Calculated properties

compound & symmetry & case & method & remark & calculated VBM–CBM gap [eV] & measured \\
\hline
Mg1 S3 & Pmm2 & - & PBEsol & - & 0.00 & - \\
Ba1 O6 Sr1 Ti2 & P4/mmm & -2% (001) biaxial strain & PBE0 & - & 4.05 & Ba0.5Sr0.5TiO3 (alloy, Pm-3m): optical gap 3.96 eV (film) \\
Ga8 S2 Se3 Te3 & Pm & under +6.75% shear between [100] and [010] & PBE+D3(BJ) & - & 0.51 & - \\
Ge1 Se2 Sn1 & Pm & - & PBEsol0 & doubtful: the step to a band edge, which was taken from another method's bands, may not hold here & 0.82 & - \\
beta-HGaO2 & - & - & HSE06@PBE & - & 4.58 & HGaO2 (α, Pnma): optical gap 5.27 eV (direct allowed transition, sol-gel dip-coated film on quartz, UV-VIS absorption) \\
Al1 Tl3 & P-6m2 & at a pressure of 2 GPa & PBE & - & 0.00 & - \\
Au1 Bi1 Se2 & P3m1 & at a pressure of 4 GPa & PBEsol & - & 0.00 & - \\
Sc2O3 & R-3c & - & HSE06 & - & 6.08 & Sc2O3 (Ia-3): band gap 6.0 eV (approximate) \\
Si2 Ta1 Zr1 & Pmmm & - & revPBE & - & 0.00 & - \\
Ba2 O6 Sn1 Ti1 & Fm-3m & - & PBEsol & - & 2.99 & - \\
Li2 Nb1 O6 V1 & R3 & same cell size and shape as Li2TaNbO6 & PBE & - & 2.55 & - \\
SnSi5C6 & C2 & - & GW (G₀W₀@PBE) & - & 2.18 & - \\
Cd1 Hg1 S2 Se2 Sn1 & C2 & - & HSE06@PBE & - & 1.64 & - \\
hexagonal GaP & - & - & HSE06 & - & 2.10 & GaP (P63mc): band gap 2.19 eV (nanostructure, film, 10 K, photoluminescence excitation) \\
S1 Se3 W2 & P3m1 & - & HSE06 & - & 1.39 & - \\
Ag2 Au1 In3 & Amm2 & uniaxially strained by +1% along [100] & PBE & - & 0.00 & - \\
C1 Ge2 Si2 Sn1 & P3m1 & +1% (0001) biaxial strain & HSE06 & - & 0.00 & - \\
AlB7P8 & P-6m2 & - & GFN1-xTB (tight binding) & doubtful: the gap is so narrow that the bands may be crossed or inverted & 0.12 & - \\
As1 Ge2 V1 & - & ultrathin sheet, isotropic in-plane strain of +1% & PBE & - & 0.00 & - \\
Ga1 N1 & - & under +1.5% shear between [1-100] and [0001] & PBEsol & - & 1.87 & unstrained Ga1 N1 (hexagonal, P63mc): band gap 3.36 eV (300 K) \\
N4 Si2 Zr1 & Pm & - & HSE06@PBE & - & 3.38 & - \\
NaLiSb2F12 & R-3m & - & PBE & - & 4.74 & - \\
Al4PAs3 & Amm2 & - & HSE06 & - & 2.06 & - \\
Cd1 Te4 Zn3 & P3m1 & - & r2SCAN & - & 1.34 & - \\